Simulation summary

MS0 run on ordered In₀.₅Al₁.₅NP in No. 156, cell parameters taken from GaAl₃N₂P₂ finished: theoretical E_gap = 0.22 eV
PBEsol run on Cu₃CsSe₂ in No. 164 (remark: doubtful: two programs disagree under PBEsol) finished: electron effective mass = 0.37 m₀
HSE06+D3(BJ) run on BiSb3S6 in Cm, at 1.5 GPa finished: theoretical smallest direct gap = 0.861 eV
HSEsol run on Al₃NP₂ in No. 186, P = 5 GPa finished: theoretical smallest direct gap = 0.900 eV
rev-vdW-DF2 run on NiIrV₆ in No. 200 finished: density of states within about 0.2 eV of the Fermi energy = 0.995 states/eV per atom
PET-OMat-S (machine-learned potential) run on ordered W₂CSi₀.₅Ge₀.₅ in No. 187 finished: softest optical mode frequency at q = 0 (negative if unstable) = 55.99 cm^-1
LDA (VWN) run on Li2LaYSe4 in P2/m (remark: doubtful) finished: electron effective mass = 0.47 m₀
r2SCAN run on PbSn₂SiO₈ in No. 35 finished: softest optical mode frequency at q = 0 (negative if unstable) = 89.35 cm^-1, average lattice thermal conductivity at 300 K = 16.06 W m⁻¹ K⁻¹, lattice thermal conductivity (κxx + κyy + κzz)/3 at 300 K with one isotope per element = 16.32 W m⁻¹ K⁻¹
optB88-vdW run on ordered Ba₀.₂₅Sr₀.₇₅C₂ in No. 5 (remark: doubtful: it includes the strain energy of another functional's geometry) finished: formation energy per atom = -0.21 eV per atom
r2SCAN run on ordered Cs₀.₂K₀.₆Rb₀.₂F in No. 8 finished: average high-frequency dielectric constant = 2.050, direction-averaged n(0) = 1.432
HSE06 run on BaSrIrGa in R3m finished: theoretical E_gap = 0.00 eV
HISS run on CaGeN in No. 129, uniaxial strain ∥ [001]: +2% (remark: without LO-TO splitting) finished: highest-frequency Γ mode without LO–TO splitting = 760 cm^-1
BLYP run on barium iron tantalate in No. 225, cell parameters taken from Ba₂AlTaO₆ finished: magnetic moment = 0.49 μB/atom
r2SCAN run on Bi₂GaAu₃ in No. 139 finished: density of states within about 0.2 eV of the Fermi energy = 0.407 states/eV per atom
DD-r2SCANH+SOC run on scandium(III) telluride in No. 167 finished: theoretical E_gap = 0.79 eV
GW (G0W0@r2SCAN) run on ordered In₀.₇₅Ga₀.₂₅P₀.₇₅As₀.₂₅ in No. 8, +2.4% (001) biaxial strain finished: theoretical smallest direct gap = 0.846 eV
PBEsol run on ordered Sn₀.₅Ge₀.₅ in No. 44, +3.38% shear, axes [010] and [100] finished: softest optical mode frequency at q = 0 (negative if unstable) = 31.55 cm^-1
MS1 run on Sr2Ca2MgCdAs2Sb2 in Cm finished: harmonic mean of the directional hole effective masses = 0.392 m₀, ΔH_mix relative to SrCaMgAsSb (Cmc21) and SrCaCdAsSb (Cmc21) = 0.052 meV per atom
r2SCAN+rVV10 run on LaCuSb in P63/mmc finished: formation energy per atom = -0.91 eV per atom
LDA run on AuScGe in No. 186 finished: volume per atom = 17.8 A^3/atom; vs measured: volume = 18.34 Å³/atom (diffraction)
HISS run on Y₄C₃ in No. 220 finished: volume per atom = 17.2 A^3/atom
r2SCAN+D3(BJ) run on C2HgN2Te2 in P21/c (remark: doubtful: it relaxed to a cell whose proportions differ from the given one's by over 8%) finished: softest optical mode frequency at q = 0 (negative if unstable) = 20.74 cm^-1
HSE06 run on Ag2CdGeSe4 in I-42m, on the lattice of Ag2CdSnSe4 finished: theoretical E_gap = 0.77 eV
r2SCAN run on Na2SnGeTe4 in Fmm2 finished: electron effective mass = 0.27 m₀